Mg7(HAsO4)4(AsO4)2 (P-1): calculated and measured properties

Volume. Experiment gives 11.18 Å³/atom (293 K, diffraction). Calculations give 11.17 Å³/atom with DFT-r2SCAN.